According to vdW-DF-C09, AlF6Rh [R-3] (+1.5% uniaxial strain along [1-100]) has an E(ε) − E(0) of 0.553 meV per atom and a uniaxial tensile stress (negative in compression) of 1.221 GPa.

According to WC, Al5Sr2Zn3 [P-4m2] has a formation energy of -0.26 eV atom⁻¹.

According to GAM, Be2STe [I-42d] has a ΘD (elastic) of 438.9 K.

According to HSE03, AlMgSn2Y [P3m1] (on the lattice of MgYAlGe2) has a near-Fermi-level density of states (DOS, window half-width ≈ 0.2 eV) of 0.159 states/eV per atom.

At the DFT (LDA) level, Li2Ni3Ti [P4/mmm] shows a V/N of 11.1 Å3/atom.

According to DFT-r2SCAN, BaNbCuAs2 [I-4m2] has a near-Fermi-level density of states (DOS, window half-width ≈ 0.2 eV) of 0.663 states/eV per atom, an orientationally averaged unscreened plasma frequency of 2.800 eV, a Drude plasma frequency for light polarized in the basal plane of 3.229 eV, an ωp ∥ c of 1.631 eV, a (ρλ)_avg over directions of 20.58 10⁻¹⁶ Ω m² and a basal-plane ρλ of 15.82 10⁻¹⁶ Ω m².

At the DFT-HSE06 level, Ca5OSe4 [I-4m2] shows a calculated density of 2.958 g/cm^3, a mean nearest-neighbour distance of 2.689 Å, a cell parameter a of 4.600 Å and an avg. 1NN shell distance (Ca site) of 2.716 Å.

At the DFT-PBEsol level, Cd3Hg2Se4Te2Zn [Cm] shows a formation energy of -0.39 eV atom⁻¹.

According to HSE06+D3, Cl2GaI [P-1] has a V/N of 34.6 Å3/atom.

According to vdW-DF-cx, Ag2FrRbSeTe [C2/m] has a calculated E_gap of 0.17 eV.

At the DFT (LDA) level, NbIr3 [R-3m] shows a near-Fermi-level density of states (DOS, window half-width ≈ 0.4 eV) of 0.433 states/eV per atom.

According to r2SCAN+rVV10, NbRu2Al [Fm-3m] (+1.5% uniaxial strain along [111]) has a near-Fermi-level density of states (DOS, window half-width ≈ 0.2 eV) of 0.045 states/eV per atom, an E(ε) − E(0) of 3.142 meV per atom and a uniaxial tensile stress (negative in compression) of 4.809 GPa.

According to AM05, CGeSi10 [P3m1] has a second-order elastic constant C44 of 56.70 GPa, a ν_VRH of 0.245, an empirically estimated Vickers hardness of 8.825 GPa, a polycrystalline longitudinal sound velocity of 7.986 km s⁻¹, a transverse wave speed cT in a polycrystalline solid of 4.640 km s⁻¹ and a ΘD (elastic) of 578.2 K.

According to DFT-PBEsol, L11 CuPt [R-3m] (+4.5% biaxial strain in the (11-20) plane) has a V/N of 14.2 Å3/atom.

At the r2SCAN+D3(BJ)-ATM level, CdMgSe2 [I-42d] shows a V/N of 27.2 Å3/atom.

At the LDA (VWN) level, SrLaAg2Sb2 [P-3m1] shows a near-Fermi-level density of states (DOS, window half-width ≈ 0.2 eV) of 0.396 states/eV per atom.

In experiments on unstrained CuO2Y (phase not stated), the optical gap is 3.5 eV. According to DFT-HSE06, 2H delafossite CuO2Y (-1.6% uniaxial strain along [0001]) has a calculated E_gap of 3.90 eV.

In experiments on InN (P63mc), the volume is 15.39 Å³/atom (diffraction). At the r2SCAN+D3(BJ) level, rock-salt indium nitride shows a V/N of 12.5 Å3/atom.

According to r2SCAN+D3(BJ), Ag4Au2NaRbS4 [C2/m] (remark: doubtful: it includes the strain energy of another functional's geometry) has an energy of mixing ΔE_mix (reference states: RbAg2AuS2 and NaAg2AuS2, both in space group C2/m) of 3.401 meV per atom.

At the DFT-PBEsol level, Hg2Se4TeZn3 [R3m] (at 6 GPa) (remark: without LO-TO splitting) shows a highest phonon wavenumber at q = 0 (without LO–TO splitting) of 258 cm-1.

According to DFT-r2SCAN, S2SeTeZn4 [I-4] (-2% biaxial strain in the (100) plane) has a unit cell dimension c of 11.02 Å, a calculated density of 5.024 g/cm^3, a mean nearest-neighbour distance of 2.380 Å, a d_min(S–first shell) of 2.330 Å, a d_max from S to its first coordination shell of 2.352 Å and a lattice strain perpendicular to the (100) planes of 2.269 %.

At the DFT-r2SCAN level, Al3CoNiRu [P4mm] (+1% biaxial strain in the (110) plane) shows a lowest optical phonon frequency at Γ (imaginary shown as negative) of 136.4 cm-1.

According to DFT-r2SCAN, HfMg2Zn2Zr7 [I4mm] has a near-Fermi-level density of states (DOS, window half-width ≈ 0.4 eV) of 0.801 states/eV per atom.

According to PET-OMat-S (machine-learned potential), AuIr2La2 [Immm] has a formation energy of -0.72 eV atom⁻¹.